* TaW2Mo (F-43m, No. 216): PBEsol mean density of states in a window of roughly ±0.2 eV centred on EF 0.410 states/eV per atom, Fermi velocity averaged over the Fermi surface 7.846 10⁵ m/s, direction-averaged ωp 7.213 eV, ρ × λ (directional average) 8.402 10⁻¹⁶ Ω m²
* rutile TiO2 (P42/mnm): r2SCAN lowest optical phonon frequency at Γ (imaginary shown as negative) 77.76 1/cm, average high-frequency dielectric constant 6.997, static refractive index n(0) averaged over directions 2.645; vs experiment: electronic permittivity 7.37 (rutile, weighted mean over directions), refractive index 2.71 (rutile, at 500 nm)
* MgBe2H6 (C222, No. 21): PBEsol V/N 9.5 Å3/atom
* TiPtCuAl3 (Amm2), at 1.5 GPa: r2SCAN mean density of states in a window of roughly ±0.2 eV centred on EF 0.422 states/eV per atom
* rock-salt EuO, uniaxial strain ∥ [111]: -0.5%: LAK V/N 16.7 Å3/atom; vs experiment: unstrained EuO (Fm-3m): volume 17.01 Å³/atom (diffraction)
* BiS2 (Pa-3): r2SCAN+D4 energy relative to the C2/m phase 333.2 meV atom⁻¹
* In5NAs4 (R3m, No. 160), shear strain of +6.75% between the [0001] and [1-100] directions: PBE calculated energy band gap 0.00 eV
* Sc2Al3B3N8 (Pm), at 4 GPa: mBJ harmonic average of the effective mass of holes over crystal directions 1.435 m0
* BaAg2O2 (I41/amd), -0.5% biaxial strain in the (110) plane: PBEsol strain perpendicular to the (110) plane 0.731 %
* ordered Ga0.5Al0.5N (P3m1, No. 156), biaxially strained by -2.4% in the (11-20) plane: PBE strain perpendicular to the (11-20) plane 1.651 %
* Sb2SeTe2, 2D slab, biaxially strained in plane by +4.8%: WC electron affinity χ 5.15 eV
* ordered Zr0.5Ti0.5N (P-6m2, No. 187), biaxially strained by -1.5% in the (0001) plane: r2SCAN V/N 10.6 Å3/atom
* CoCaCr4O8 (F-43m, No. 216): PBEsol (remark: not the ground state) largest local magnetic moment (spin contribution) 2.853 μ_B
* Pb2TiMnO6 (P4/mmm, No. 123), uniaxial strain ∥ [110]: -1.6%: CHGNet 0.3.0 (machine-learned potential) V/N 12.2 Å3/atom
* CuGaSSe (Ama2): PET-OMAD-S (machine-learned potential) bulk modulus B 72 GPa
* BaS (P6_3/mmc, No. 194), starting from the wurtzite structure: PBEsol calculated direct gap Eg,dir 2.476 eV; vs experiment: BaS (phase not stated): smallest direct gap 3.94 eV (2 K, at X)
* CsKMgSe2 (P-4m2, No. 115): PBEsol bulk modulus B 25 GPa
* ordered In0.5Sc0.5N (R3m, No. 160): r2SCAN calculated direct gap Eg,dir 1.672 eV
* LiCdO2 (R-3m, No. 166): LAK mean density of states in a window of roughly ±0.2 eV centred on EF 1.102 states/eV per atom, Fermi velocity averaged over the Fermi surface 1.954 10⁵ m/s
* NaCdP (P6_3mc, No. 186): PBEsol C44 6.78 GPa, Poisson's ratio (Voigt–Reuss–Hill average) 0.287, longitudinal acoustic velocity (polycrystalline average) 3.837 km/s, aggregate shear-wave velocity VS 2.098 km/s, ΘD (elastic) 238.1 K
* ZrNb2TaSi8 (C222, No. 21), (001) biaxial strain, ε∥ = +3.6%, ε⊥ = 0: PBE mean density of states in a window of roughly ±0.4 eV centred on EF 0.347 states/eV per atom, ΔE vs. the undeformed cell 51.18 meV atom⁻¹, half-trace of the in-plane stress tensor (compression negative) 13.74 GPa
* ordered Mg0.5Zn0.5O (P3m1, No. 156): AM05 energy relative to the Cm phase -1.30 meV atom⁻¹
* KRbAl2Ge2O8 (P3, No. 143), (0001) biaxial strain, ε∥ = +3%, ε⊥ = 0: PBE calculated energy band gap 3.41 eV
* TlAlSb2 (P-4m2, No. 115), at the lattice parameters of InAlSb2: PBE bulk modulus B 45 GPa
* InAl2P2As (P3m1, No. 156): revPBE+D3(BJ) harmonic average of the effective mass of holes over crystal directions 0.247 m0
* Ba2ScNbO6 (P4/mmm), +2% uniaxial strain along [110]: PBEsol ΔE vs. the undeformed cell 4.017 meV atom⁻¹, axial stress under uniaxial loading (tensile positive) 4.858 GPa
* Rb2Co3HfF12 (R-3m): r2SCAN total magnetic moment per atom 0.17 μB per atom
* ordered Cd0.75Zn0.25Se (P3m1, No. 156): PBEsol ΔHf -0.57 eV per atom
* FeMnB2 (Amm2, No. 38): PBE ΔHf -0.45 eV per atom
* CdZn2O3 (Cmc21), -2% biaxial strain in the (001) plane: PBE longest O–neighbour distance in the first coordination sphere 2.232 Å, strain perpendicular to the (001) plane 2.047 %
* CsScNb2O7 (P4/mmm): r2SCAN harmonic average of the effective mass of holes over crystal directions 1.366 m0
* Sc2GaAlO6 (P-6m2, No. 187): rVV10 harmonic average of the effective mass of holes over crystal directions 1.179 m0